At the DFT-PBE level, B₂AsSb (space group No. 156) (-1.6% (0001) biaxial strain) shows an average volume per atom of 15.6 Å^3/atom.
According to DFT-PBEsol, Ta₂W₃ (space group No. 69) (uniaxial [100] strain of +2%) has an average volume per atom of 16.5 Å^3/atom.
At the PET-MAD-S 1.6 (machine-learned potential) level, PtPdSi2 (space group Pmn21) (-1% uniaxial strain along [100]) shows an average volume per atom of 14.9 Å^3/atom.
According to DFT-r2SCAN, manganese orthotellurate (Mn₃TeO₆) (space group No. 148) (-2.25% (11-20) biaxial strain) (remark: not the ground state) has an average volume per atom of 11.8 Å^3/atom. When unstrained Mn3TeO6 (R-3) is measured, the volume is 12.11 Å³/atom (293 K, diffraction).